Formula  Symmetry  System  Method  Remark  ω_max(Γ) [cm⁻¹]  observed
TiPd7  P-6m2  -  DFT (PBEsol)  without LO-TO splitting  231  -
NaIn2LaP2  P-3m1  -  PET-OMAD-S (machine-learned potential)  without LO-TO splitting  213  -
C10H4Br2N4S4  P21/c  -  PET-OMat-S+D3(BJ) (machine-learned potential)  doubtful: it relaxed to a cell whose proportions differ from the given one's by over 8%; without LO-TO splitting  3164  -
NbWCo9Cu  R3m  -  DFT (PBEsol)  without LO-TO splitting  285  -
ThOI2  R3m  -  SevenNet-l3i5+D3(BJ) (machine-learned potential)  without LO-TO splitting  290  -
HfSiO4  F-43m  uniaxial strain ∥ [110]: -2.4%  DFT (PBEsol)  without LO-TO splitting  1070  unstrained HfSiO4 (I41/amd): highest zone-centre phonon 1022 cm⁻¹ (powder, Raman spectroscopy)
YPt2Ge2  P4/nmm  -  DFT (PBEsol)  without LO-TO splitting  266  -
Zn3InGaSe6  R3  -  SevenNet-0 (machine-learned potential)  without LO-TO splitting  214  -
Cu2ScAlSe4  Aem2  -  PET-OMAD-S (machine-learned potential)  without LO-TO splitting  377  -
HfZr2SnTe8  P2/m  -  rVV10  without LO-TO splitting  197  -
Hf2PtSi2  C2/m  -  DFT (PBEsol)  without LO-TO splitting  452  -
LaNi7O12  Im-3  -  CHGNet 0.3.0 (machine-learned potential)  without LO-TO splitting  446  -
CaV3O8  C2/m  -  SevenNet-0 (machine-learned potential)  without LO-TO splitting  904  -
HfFeSi  P4/nmm  -  HISS  without LO-TO splitting  429  -
Pb2Ti2O5  P4/mmm  -  HSE12s  without LO-TO splitting  541  -
rock-salt NaF  -  -1.6% equibiaxial strain in (001)  DFT (PBEsol)  without LO-TO splitting  277  unstrained NaF (Fm-3m): highest zone-centre phonon 250.5 cm⁻¹